Computed values

Q: What does DFT-r2SCAN give for Hg2CdSTe2 (space group Cm, no. 8)?
A: The calculated VBM–CBM gap is 0.0 eV.

Task: estimate the OFR2 result for TiZrInGa (space group P4mm).
Answer: calculated VBM–CBM gap 0.0 eV

Q: What does DD-r2SCANH give for CsLaHgBr6 (space group P312, no. 149) (external pressure of 1 GPa)?
A: The calculated VBM–CBM gap is 4.5 eV.

Task: estimate the vdW-DF-cx result for Sr2SeF2 (space group I4/mmm) (on the lattice of Ba2SeF2).
Answer: calculated VBM–CBM gap 2.2 eV

As measured, unstrained BeS (F-43m) has a band gap of 5.5 eV.
Task: estimate the DFT-HSE06 result for zinc-blende beryllium monosulfide (+2% (110) biaxial strain).
Answer: calculated VBM–CBM gap 4.0 eV

Q: What does DFT-HSE06 give for KRh2P2 (space group I4/mmm, no. 139)?
A: The calculated VBM–CBM gap is 0.0 eV.

Task: estimate the GW (G₀W₀@HSE06) result for oxovanadium(V) phosphate (VPO5) (space group P4/nmm, no. 129).
Answer: calculated VBM–CBM gap 4.1 eV

Task: estimate the DD-r2SCANH+SOC result for SrCa5P3At3 (space group Cm, no. 8) (external pressure of 6 GPa).
Answer: calculated VBM–CBM gap 2.4 eV

Task: estimate the DFT-PBEsol result for LiTa2NbO8 (space group C2, no. 5) (remark: doubtful: the cell isn't fully relaxed).
Answer: calculated VBM–CBM gap 3.3 eV

Experiment gives Ba2ZrTiO6 (alloy, Pm-3m) a band gap of 3.3 eV (diffuse reflectance).
Q: What does DD-RSH-CAM give for Ba2ZrTiO6 (space group Fm-3m, no. 225)?
A: The calculated VBM–CBM gap is 5.0 eV.

Task: estimate the r2SCANh result for CuAgCoBr4 (space group I-4, no. 82).
Answer: calculated VBM–CBM gap 2.4 eV

Q: What does DFT-PBEsol give for WZrSiGe (space group Pmm2)?
A: The calculated VBM–CBM gap is 0.0 eV.

Task: estimate the HSE03+SOC result for TaNb3As2P2 (space group Cm, no. 8).
Answer: calculated VBM–CBM gap 0.0 eV

Q: What does GW (G₀W₀@r2SCAN) give for MgZnS2 (space group R-3m)?
A: The calculated VBM–CBM gap is 3.7 eV.

Q: What does DFT-HSE06 give for SrZnPt2Sn (space group I-4m2)?
A: The calculated VBM–CBM gap is 0.0 eV.

Q: What does HSE12s give for RbK3Cu4O4 (space group Imm2, no. 44)?
A: The calculated VBM–CBM gap is 2.7 eV.

Q: What does DFT-HSE06 give for Al2SSe2 (space group Imm2, no. 44)?
A: The calculated VBM–CBM gap is 3.3 eV.

Task: estimate the DFT-HSE06 result for Ti6C3N2 (space group C2/m, no. 12).
Answer: calculated VBM–CBM gap 0.0 eV

Q: What does DFT-HSE06 give for Pb4CdTe5 (space group I4/m, no. 87)?
A: The calculated VBM–CBM gap is 0.4 eV.

Task: estimate the DFT-PBEsol result for Mn5Si (space group Cmmm, no. 65) (external pressure of 2 GPa).
Answer: calculated VBM–CBM gap 0.0 eV

Task: estimate the HISS result for CaMnCr4Se8 (space group F-43m) (-0.5% uniaxial strain along [111]).
Answer: calculated VBM–CBM gap 1.6 eV

Q: What does DD-r2SCANH give for CsNaAg2Te2 (space group P-3m1, no. 164)?
A: The calculated VBM–CBM gap is 1.4 eV.

Task: estimate the DFT-HSE06 result for Ca2MgO3 (space group Immm) (at 3 GPa).
Answer: calculated VBM–CBM gap 5.9 eV

Q: What does HSE06+D3(BJ) give for Hf3S4Te2 (space group C2/m, no. 12) (-1% (100) biaxial strain)?
A: The calculated VBM–CBM gap is 0.0 eV.